DFT results

Task: estimate the GFN1-xTB (tight binding) result for open-framework Si (Si24) (under uniaxial strain of +0.8% in the [010] direction).
Answer: mean atomic volume 23.8 Å³ per atom
In the lab, unstrained Si (Fd-3m) shows a volume of 20.02 Å³/atom (diffraction).

Q: What does vdW-DF3-opt2 give for wurtzite BeO (P6_3mc)?
A: The mean atomic volume is 6.9 Å³ per atom.
In experiments on BeO (P63mc), the volume is 6.90 Å³/atom (diffraction).

Task: estimate the r2SCAN+D3(BJ)-ATM result for LaRh2B2P (I4/mmm).
Answer: mean atomic volume 15.0 Å³ per atom

Task: estimate the PBEsol result for CaS2 (C2/c).
Answer: mean atomic volume 21.4 Å³ per atom

Q: What does PBEsol give for ZnPbP2 (I-42d) (+2% (001) biaxial strain)?
A: The mean atomic volume is 23.9 Å³ per atom.

Task: estimate the GFN1-xTB (tight binding) result for ordered Ga0.5Al0.5As0.75Sb0.25 (C2) (-3% (001) biaxial strain).
Answer: mean atomic volume 23.1 Å³ per atom

Task: estimate the r2SCAN result for RbK2NaBr4 (P2/m).
Answer: mean atomic volume 35.2 Å³ per atom

Q: What does SCAN+rVV10 give for Lu2C3N6 (R32)?
A: The mean atomic volume is 14.9 Å³ per atom.
Measurements on Lu2C3N6 (R32) find a volume of 15.16 Å³/atom (293 K, diffraction).

Q: What does HSE06 give for ordered In0.5Al0.5Sb (Pmmn) (remark: doubtful: it relaxed to a cell whose proportions differ from the given one's by over 8%)?
A: The mean atomic volume is 25.1 Å³ per atom.

Task: estimate the HSE06 result for GeSe2 (Pbcn).
Answer: mean atomic volume 24.4 Å³ per atom

Task: estimate the vdW-DF-C09 result for SbOCl2Br (C2/m).
Answer: mean atomic volume 23.1 Å³ per atom

Task: estimate the rVV10 result for WVS3Te (P3m1).
Answer: mean atomic volume 20.2 Å³ per atom

Task: estimate the r2SCAN result for LiCu2BiS4 (I-42m).
Answer: mean atomic volume 20.9 Å³ per atom

Task: estimate the optB88-vdW result for ordered Si0.5Ge0.25Sn0.25 (P3m1) (at 1.5 GPa).
Answer: mean atomic volume 24.1 Å³ per atom

Task: estimate the r2SCAN+rVV10 result for RbPbTlBr6 (P312).
Answer: mean atomic volume 38.4 Å³ per atom

Q: What does r2SCAN+D3(BJ) give for ordered ReS1.5Se0.5 (Pm)?
A: The mean atomic volume is 18.4 Å³ per atom.

Task: estimate the LDA+SOC result for ordered Ba0.5Ca0.5AgAs (P-3m1) (+1% (11-20) biaxial strain).
Answer: mean atomic volume 23.3 Å³ per atom

Q: What does r2SCAN give for Ti6Cd2Cu (Fmmm)?
A: The mean atomic volume is 17.2 Å³ per atom.

Q: What does BEEF-vdW give for Ca2ScNbO6 (Fm-3m)?
A: The mean atomic volume is 13.2 Å³ per atom.

Task: estimate the OFR2 result for HfZn2Sb (I-4m2).
Answer: mean atomic volume 17.8 Å³ per atom

Q: What does HSE06 give for La2ZnAl3 (R-3m)?
A: The mean atomic volume is 22.2 Å³ per atom.

Q: What does HSE06 give for CdAl4P4Te (R3m)?
A: The mean atomic volume is 22.7 Å³ per atom.

Task: estimate the r2SCAN result for NbW4 (I4/mmm).
Answer: mean atomic volume 16.3 Å³ per atom

Q: What does HSE06 give for Cu7Si (Fm-3m) (under uniaxial strain of -1% in the [110] direction)?
A: The mean atomic volume is 11.9 Å³ per atom.

Q: What does PBEsol give for Ti2PdNiZn2In2 (P-4m2)?
A: The mean atomic volume is 15.4 Å³ per atom.

Task: estimate the LDA result for Sb2S2Se (R-3m) (-0.75% biaxial strain in the (0001) plane) (remark: doubtful: it relaxed to a cell whose proportions differ from the given one's by over 8%).
Answer: mean atomic volume 23.8 Å³ per atom

Q: What does PBEsol give for Ti3Mn2Ru (P4/mmm)?
A: The mean atomic volume is 13.2 Å³ per atom.

Q: What does LDA+SOC give for KRbNaInF6 (F-43m)?
A: The mean atomic volume is 14.9 Å³ per atom.

Task: estimate the r2SCAN+D3(BJ) result for Ruddlesden-Popper Ba2ZrO4 (I4/mmm) (at 6 GPa).
Answer: mean atomic volume 16.1 Å³ per atom
In experiments on Ba2ZrO4 (I4/mmm) at ambient pressure, the volume is 17.16 Å³/atom (diffraction).

Q: What does r2SCAN give for CsOsF6 (R-3) (under uniaxial strain of -1.5% in the [1-100] direction) (remark: doubtful: two programs disagree under PBEsol)?
A: The mean atomic volume is 17.7 Å³ per atom.

Q: What does HSE06 give for Ba2TlTaO6 (Fm-3m) (under uniaxial strain of -1.6% in the [001] direction)?
A: The mean atomic volume is 14.8 Å³ per atom.

Q: What does SCAN+rVV10 give for Ni2In-type CaH2 (relaxed from Cmcm)?
A: The mean atomic volume is 11.0 Å³ per atom.
When CaH2 (Pnma) is measured, the volume is 12.25 Å³/atom (150 K, diffraction).